Simulation summary

HSE06@PBE run on stishovite (SiO2) (No. 136), (100) slab, slab thickness = 10.5 Å finished: calculated lowest direct bandgap = 6.682 eV; vs expt.: bulk SiO2 (P42/mnm): optical gap 8.75 eV (single crystal, 290 K, optical absorption threshold)
HSE06@PBE run on PbBrI (No. 156), sheet, 2-layer finished: calculated lowest direct bandgap = 3.313 eV
GLLB-SC run on Hf2PS2Cl (No. 6) finished: calculated lowest direct bandgap = 0.965 eV
HSE06@PBE run on SnSSe (Cm), sheet, 2 layers finished: calculated lowest direct bandgap = 1.561 eV
HSE06@PBE run on (010)-oriented HgZn5Te6 surface (No. 8), slab thickness = 13.0 Å finished: calculated lowest direct bandgap = 2.030 eV
r²SCAN+rVV10+SOC run on Bi2Sb2SeTe5 (No. 8), sheet, 1 ML finished: calculated lowest direct bandgap = 0.584 eV
HSE06@PBE run on (111)-oriented antifluorite K2PtCl6 surface, slab thickness = 17.3 Å finished: calculated lowest direct bandgap = 3.281 eV
HSE06@PBE run on In4AlP3As2 (Cm) finished: calculated lowest direct bandgap = 1.315 eV
HSE06@PBE run on cubic SrCl2 finished: calculated lowest direct bandgap = 6.843 eV; vs expt.: band gap 7.5 eV (Cl K and L2)
PBEsol run on (11-20)-oriented GeS surface (No. 160), slab thickness = 9.4 Å finished: calculated lowest direct bandgap = 0.841 eV; vs expt.: bulk GeS (Pnma): smallest direct gap 1.59 eV (single crystal, 295 K, photoreflectance)
PBE+D3(BJ) run on BiSbSe2Te (No. 160), sheet, 2-layer finished: calculated lowest direct bandgap = 0.585 eV; vs expt.: bulk BiSbSe2Te (tetradymite solid solution, R-3m): band gap 0.3 eV (77 K, scanning tunneling spectroscopy)
GLLB-SC run on Sn4SeS7 (P3m1), sheet, 1 layer finished: calculated lowest direct bandgap = 2.509 eV
r²SCAN+D3(BJ) run on γ-InSe, sheet, 3-layer finished: calculated lowest direct bandgap = 1.197 eV; vs expt.: bulk InSe (rhombohedral, R3m): smallest direct gap 1.35 eV
rev-vdW-DF2 run on 1T-PtSe2 (No. 164), sheet, 1 ML finished: calculated lowest direct bandgap = 1.502 eV
HSE06@PBE run on alpha-GeSe (No. 62) finished: calculated lowest direct bandgap = 1.423 eV; vs expt.: smallest direct gap 1.15 eV (single crystal, room-temperature absorption)
PBEsol run on (010)-oriented Ga3AlAs3Sb surface (No. 8), slab thickness = 6.1 Å (remark: doubtful: the gap is so narrow that the bands may be crossed or inverted) finished: calculated lowest direct bandgap = 0.363 eV